Calculated properties

AlN4Ti3 (No. 166)
functional: PBEsol
bulk elastic modulus: 286 GPa

Ba2LaO6Ru (No. 148)
functional: MACE-MPA-0 (machine-learned potential)
remark: not the ground state
bulk elastic modulus: 122 GPa

ordered Si0.5Ge0.5 (No. 156)
functional: Tersoff (force field)
bulk elastic modulus: 86 GPa

C40 vanadium disilicide (No. 181)
functional: PBE
bulk elastic modulus: 175 GPa
observed: bulk modulus 167.2 GPa (single crystal, Hill average of measured single-crystal elastic constants)